Simulation summary

| crystal | space group | observed | theory | calculated E_gap [eV] |
|---|---|---|---|---|
| orthorhombic ThTaN3 | Pnma | - | HSE06 | 1.52 |
| monoclinic KNbO(P2O7) | P21/c | - | r2SCAN | 3.96 |
| monoclinic Sr5CaO6 | C2/m | - | HSE06 | 4.84 |
| CsHgI3 | C2/m | - | G0W0 with spin-orbit coupling | 3.37 |
| monoclinic Ag2Nb4O11 | Cc | Ag2Nb4O11 (R3c): band gap 3.1 eV | TASK | 2.83 |
| rhombohedral SrHgS2 | R-3m | - | HSE06 | 3.22 |
| rhombohedral Ca2Pd3Au | R-3m | - | r2SCAN | 0.00 |
| orthorhombic Y3AlS6 | Cmc21 | - | HSE06 | 3.19 |